{"formula": "α-Ga4GeO8", "sg": "#12", "case": "-1.5% uniaxial deformation along [010]", "xc": "GFN1-xTB (tight binding)", "atomic volume [Å³ per atom]": 12, "lab value": "unstrained Ga4GeO8 (C2/m): volume 10.84 Å³/atom (diffraction)"}
{"formula": "trigonal Hf2SnS4Se2", "sg": "#156", "xc": "OFR2", "calculated bandgap [eV]": 0.7}
{"formula": "Cu7Cd", "sg": "Fm-3m", "case": "on the lattice of Cu7In", "xc": "GFN1-xTB (tight binding)", "Hill shear modulus [GPa]": 12.73, "VRH Young's modulus [GPa]": 35.65, "elastic stiffness constant C11 [GPa]": 70.49, "elastic stiffness constant C12 [GPa]": 54.40, "elastic stiffness constant C44 [GPa]": 17.31, "Voigt-Reuss-Hill Poisson ratio ν_VRH": 0.401}
{"formula": "cubic LiPd2Sb", "sg": "#225", "xc": "mBEEF", "atomic volume [Å³ per atom]": 15}